Hg4SrBiAs (R-3m) (2 + 2 superlattice) was studied in HSE06, where its N(E) within ~0.4 eV of EF equals 0.282 states/eV per atom. FePd5 (Cmmm) was studied in PBEsol, where its volume per atom equals 14 Å3/atom. LaCoCuSi₂ (P4/nmm) was studied in PET-OMat-S (machine-learned potential), where its bulk modulus equals 111 GPa. In experiments on PdGe (Pnma), the volume is 15.75 Å³/atom (diffraction). Within r2SCAN+SOC, orthorhombic PdGe is found to have a volume per atom of 16 Å3/atom. Within HSE06, MgCdSe2 (I-42d) is found to have a volume per atom of 28 Å3/atom. Co (Fm-3m) was studied in PBEsol+DMFT, where its largest local d moment surviving at long times in the paramagnet equals 0.618 Bohr magnetons, its maximum instantaneous local moment of a d shell equals 1.577 Bohr magnetons and its effective mass enhancement equals 1.984. Within r2SCAN, IrCo₃ (Imm2) is found to have an enthalpy of formation of 0.0 eV atom⁻¹. Within r2SCAN+D3(BJ), GeSeS (P4̄m2) (m/n superlattice, m = 2, n = 2) is found to have a volume per atom of 24 Å3/atom.